We ran rVV10 on a Pd substitutional on Si (Pd(Si)) (site 2 of 2) in SiSe2 (silicon(IV) selenide) (space group No. 14) (sublattice concentration 1/8) and found that its lattice constant a is 6.316 Å, its lattice constant b is 16.75 Å, its lattice constant c is 6.334 Å, its mean distance from the doped site to its 4 nearest neighbours is 2.524 Å and its change in volume per atom is -1.124 %.

When a Rh substitutional on Ta (Rh(Ta)) in double perovskite strontium aluminum tantalate (sublattice concentration 1/4) is calculated with DFT (r2SCAN), the lattice constant a is 7.765 Å, the mean distance from the doped site to its 6 nearest neighbours is 1.956 Å and the change in volume per atom is -0.848 %.

We ran DFT (PBEsol) on Sr2Mg5In3 (space group C222) and found that its lattice constant a is 6.476 Å, its lattice constant b is 6.509 Å and its lattice constant c is 13.27 Å.

When TaRhCoZn intermetallic (space group No. 216) is calculated with DFT (PBEsol), the lattice constant a is 6.001 Å, the density is 12.54 g/cm³, the mean distance to the nearest neighbour is 2.599 Å and the shortest distance between two atoms is 2.599 Å.

We ran DFT (r2SCAN) on WRh3Al2 intermetallic (space group No. 123) and found that its lattice constant a is 2.865 Å, its lattice constant c is 9.967 Å, its density is 11.09 g/cm³, its mean distance to the nearest neighbour is 2.589 Å and its shortest distance between two atoms is 2.554 Å.

When Cu substituting for Sn in NiAs-type PtSn (space group P63/mmc) (1 in 16) is calculated with DFT (PBEsol), the lattice constant a is 4.095 Å, the lattice constant c is 5.446 Å, the mean distance from the doped site to its 6 nearest neighbours is 2.686 Å and the change in volume per atom is -1.226 %.

When an Au substitutional on Pd (Au(Pd)) in scandium palladium germanide Sc2Pd2Ge (space group No. 15) (sublattice concentration 1/12) is calculated with DFT (r2SCAN), the lattice constant a is 9.183 Å, the lattice constant b is 5.823 Å, the lattice constant c is 7.076 Å, the mean distance from the doped site to its 11 nearest neighbours is 2.882 Å and the change in volume per atom is 0.500 %.

When Sn substituting for Al in Heusler TiCo2Al (space group Fm-3m) (1 in 8) is calculated with DFT (r2SCAN), the lattice constant a is 5.834 Å, the mean distance from the doped site to its 8 nearest neighbours is 2.588 Å and the change in volume per atom is 1.827 %.

We ran DFT (r2SCAN) on a Zn substitutional on Ag (Zn(Ag)) (site 1 of 3) in Ag5Cu2 intermetallic (space group No. 166) (sublattice concentration 1/20) and found that its lattice constant a is 2.829 Å, its lattice constant c is 47.34 Å, its mean distance from the doped site to its 12 nearest neighbours is 2.850 Å and its change in volume per atom is -0.748 %.

When N substituting for O (next to 3 Lu) in Y2LuScO6 (space group P-6m2) (1 in 18) is calculated with DFT (r2SCAN), the lattice constant a is 3.629 Å, the lattice constant c is 12.40 Å, the mean distance from the doped site to its 3 nearest neighbours is 2.140 Å and the change in volume per atom is 0.529 %.

When the titanium vanadium nitride TiVN (space group No. 129) is calculated with DFT (r2SCAN), the lattice constant a is 3.043 Å, the lattice constant c is 7.149 Å, the density is 5.661 g/cm³, the mean distance to the nearest neighbour is 1.989 Å and the mean distance from V to its nearest neighbour is 1.954 Å.

When BiTi4N2S (space group No. 187) is calculated with DFT (r2SCAN), the lattice constant a is 3.248 Å and the lattice constant c is 12.04 Å.

When BaIr intermetallic (space group No. 62) is calculated with DFT (r2SCAN) (remark: doubtful), the lattice constant a is 9.046 Å and the lattice constant c is 5.873 Å.

When La2GaAl2Si3 (space group Pm) is calculated with DFT (r2SCAN) (remark: doubtful: the k-mesh, or the interpolation on it, may be too coarse), the lattice constant a is 6.503 Å, the lattice constant b is 4.512 Å and the lattice constant c is 6.509 Å.

When the hafnium chromium phosphide HfCrP (space group No. 189) is calculated with DFT (PBEsol), the lattice constant a is 6.556 Å, the lattice constant c is 3.351 Å, the density is 10.44 g/cm³, the mean distance to the nearest neighbour is 2.464 Å and the shortest distance between two atoms is 2.335 Å.

When the vanadium tin oxide V3SnO8 (space group No. 1) is calculated with hybrid DFT (HSE06), the lattice constant a is 3.776 Å, the lattice constant b is 6.440 Å and the lattice constant c is 6.543 Å.

When a P substitutional on Ge (P(Ge)) (site 2 of 3) in ordered Sn0.4Ge0.6 (space group No. 12) (sublattice concentration 1/18) is calculated with DFT (PBEsol), the lattice constant a is 7.411 Å, the lattice constant b is 4.276 Å, the lattice constant c is 17.51 Å, the mean distance from the doped site to its 4 nearest neighbours is 2.487 Å and the change in volume per atom is -0.167 %.

We ran DFT (r2SCAN) on an Ag substitutional on Ni (Ag(Ni)) in CoNi2CuAl4 intermetallic (space group No. 166) (sublattice concentration 1/8) and found that its lattice constant a is 4.089 Å, its lattice constant c is 20.12 Å, its mean distance from the doped site to its 14 nearest neighbours is 2.727 Å and its change in volume per atom is 2.254 %.

When a S substitutional on Se (S(Se)) (3-fold site) in indium zirconium selenide In2ZrSe3 (space group No. 11) (sublattice concentration 1/12) is calculated with r²SCAN+rVV10, the lattice constant a is 8.053 Å, the lattice constant b is 3.843 Å, the lattice constant c is 10.51 Å, the mean distance from the doped site to its 3 nearest neighbours is 2.616 Å and the change in volume per atom is -0.720 %.

We ran r²SCAN+D3(BJ) on a Se substitutional on As (Se(As)) in TeAsI (space group No. 12) (sublattice concentration 1/12) and found that its lattice constant a is 13.80 Å, its lattice constant b is 4.106 Å, its lattice constant c is 9.001 Å, its mean distance from the doped site to its 5 nearest neighbours is 2.926 Å and its change in volume per atom is -0.297 %.

We ran DFT (r2SCAN) on a Mn substitutional on Ti (Mn(Ti)) (site 1 of 6) in Magnéli phase Ti5O9 (sublattice concentration 1/10) and found that its lattice constant a is 5.582 Å, its lattice constant b is 7.123 Å, its lattice constant c is 8.465 Å, its mean distance from the doped site to its 6 nearest neighbours is 2.112 Å and its change in volume per atom is 0.174 %.

When C14 Co2Ta (space group No. 194) is calculated with DFT (r2SCAN), the lattice constant a is 4.785 Å and the lattice constant c is 7.765 Å. As measured, it has a = 4.797, c = 7.827 Å (α, MgZn2 type, X-ray diffraction).

We ran DFT (r2SCAN) on the barium copper oxide BaCu2O2 (space group No. 141) and found that its lattice constant a is 5.726 Å, its density is 5.970 g/cm³, its mean distance to the nearest neighbour is 1.992 Å and its mean distance from Cu to its 2 nearest neighbours is 1.834 Å. In experiments on it, a = 5.722, c = 10.064 Å (diffraction).

When a S substitutional on P (S(P)) (next to 1 Al and 3 In) in Al5In2P2As5 (space group No. 160) (doped with 25% sulfur) is calculated with DFT (r2SCAN), the lattice constant a is 4.054 Å, the lattice constant c is 70.60 Å, the mean distance from the doped site to its 4 nearest neighbours is 2.596 Å and the change in volume per atom is 1.036 %.